Simulation summary

cubic Ba2AlNbO6 [No. 225] was studied in DSH, where its calculated electronic band gap equals 5.6 eV. rhombohedral CoPdSi4 [No. 166] (on the lattice of RuPdSi4) was studied in DFT-PBEsol, where its calculated electronic band gap equals 0.0 eV. Within DFT-HSE06, orthorhombic CsTlPdSe2 [No. 44] is found to have a volume per atom of 31 A^3/atom. tetragonal Na2CdSnSe4 [No. 82] was studied in DFT-r2SCAN (remark: doubtful: it includes the strain energy of another functional's geometry), where its formation energy from the elements equals -0.9 eV atom⁻¹. Within DFT-PBEsol, monoclinic Ba2CaMgCd2Bi2As2 [No. 8] is found to have a formation energy from the elements of -0.7 eV atom⁻¹. 3R-WS2 was studied in GFN1-xTB (tight binding) (remark: doubtful: it relaxed to a cell whose proportions differ from the given one's by over 8%), where its volume per atom equals 17 A^3/atom. As measured, WS2 (R3m) has a volume of 17.74 Å³/atom (diffraction). PbFCl-type LaSF (-0.5% biaxial strain in the (001) plane) was studied in mBJ, where its electron effective mass equals 0.79 m₀. trigonal BaIrPtO6 [No. 149] (+1% biaxial strain in the (0001) plane, other dimensions held) was studied in DFT (LDA) (remark: doubtful), where its strain energy per atom equals 2.994 meV per atom and its average in-plane stress (tensile positive) equals 3.257 GPa. cubic Mn4Ir3PtSn4 [No. 215] (spins up-up-down-down) was studied in DFT-r2SCAN, where its magnetization M equals 0.0 μB per atom. Within rMS-RPBEl, cubic Ba3SiO [No. 221] is found to have a formation energy from the elements of -1.1 eV atom⁻¹. Within MS0, CrCu3 [Pmmn] is found to have a calculated electronic band gap of 0.0 eV. tetragonal Al2SbBi [No. 115] was studied in DFT-r2SCAN, where its volume per atom equals 31 A^3/atom. A freestanding sheet of BiOF was studied in DFT-PBEsol, where its IP equals 6.9 eV. Within DFT-r2SCAN, tetragonal ScZr3Cu4 [No. 139] (I4/mmm order with 42% unlike pairs) is found to have a density of 6.917 g/cm³, a mean nearest-neighbour distance of 2.807 Å, a lattice constant a of 4.618 Å and a lattice constant c of 25.79 Å. Within DFT-r2SCAN, hexagonal RbGeBi [No. 186] is found to have a density of 5.591 g/cm³, a mean nearest-neighbour distance of 3.081 Å, a lattice constant a of 4.314 Å, a lattice constant c of 13.53 Å and an average distance from the Ge site to its 3 nearest neighbors of 2.834 Å. Within DFT-HSE06, cubic KVCl6 [No. 216] is found to have a volume per atom of 30 A^3/atom. monoclinic RhNiSi3Ge [No. 10] was studied in DFT (LDA) (remark: doubtful: it includes the strain energy of another functional's geometry), where its ΔE relative to the Pm configuration equals 13.15 meV per atom. rhombohedral Co2BiSbO6 [No. 148] (spins ferromagnetic) was studied in DFT-r2SCAN, where its magnetization M equals 0.6 μB per atom. Within rev-vdW-DF2, hexagonal PtSSe [No. 186] is found to have an incompressibility of 48 GPa. Within r2SCAN+D3(BJ), rhombohedral ScSiSe3 [No. 148] (+4.5% biaxial strain in the (0001) plane) is found to have a strain energy per atom of 35.90 meV per atom and an average in-plane stress (tensile positive) of 5.075 GPa. orthorhombic Nb16CuPt [No. 65] (+2.4% biaxial strain in the (010) plane) was studied in PET-OMat-S (machine-learned potential), where its volume per atom equals 18 A^3/atom. tetragonal PtLi8 [No. 139] was studied in DFT-r2SCAN, where its formation energy from the elements equals -0.2 eV atom⁻¹. Within DFT-PBEsol, rhombohedral YIn5AlN7 [No. 160] (+2% biaxial strain in the (0001) plane) is found to have a volume per atom of 13 A^3/atom. tetragonal ordered Si0.25Ge0.75 [No. 115] was studied in DFT-HSE06 (remark: doubtful: it includes the strain energy of another functional's geometry), where its formation energy from the elements equals 0.0 eV atom⁻¹. triclinic C36H32O4 [No. 2] was studied in HSE06+D3(BJ), where its calculated Eg (direct) equals 4.293 eV. CdHgZn2S4 [P1] was studied in DFT-r2SCAN, where its formation energy from the elements equals -0.7 eV atom⁻¹. Within PET-OMat-S (machine-learned potential), Hg4P6N12O [I-43m] is found to have a volume per atom of 13 A^3/atom. tetragonal FeN [No. 139] was studied in DFT (LDA) (remark: doubtful: it includes the strain energy of another functional's geometry), where its formation energy from the elements equals -0.1 eV atom⁻¹. Within DFT-r2SCAN, W5As4 [I4/m] is found to have a density of 13.26 g/cm³, a mean nearest-neighbour distance of 2.525 Å, a lattice constant a of 9.627 Å, a lattice constant c of 3.294 Å and an average distance from the As site to its 6 nearest neighbors of 2.622 Å. Within DFT (LDA), cubic LiHfRhGe [No. 216] is found to have a volume per atom of 14 A^3/atom. cubic FeIr3 [No. 221] was studied in WC, where its average DOS within approximately ±0.2 eV of the Fermi level equals 1.249 states/eV per atom, its ⟨vF⟩ equals 3.217 10⁵ m/s, its spin polarisation near the Fermi level equals 29.88 % and its highest spin moment of any atom equals 2.775 μB. tetragonal Sr2CoPd3Ga4 [No. 115] was studied in DFT-PBEsol, where its volume per atom equals 19 A^3/atom.